Q: What does GFN1-xTB (tight binding) give for gallium arsenide ((001) in-plane biaxial strain of +3%)?
A: The volume is 24.7 Å³/atom.
Experimentally, unstrained GaAs (F-43m) has a volume of 22.59 Å³/atom (diffraction).

Q: What does DFT (PBEsol) give for orthorhombic Ag-Ru compound AgRu (Pmma)?
A: The volume is 15.1 Å³/atom.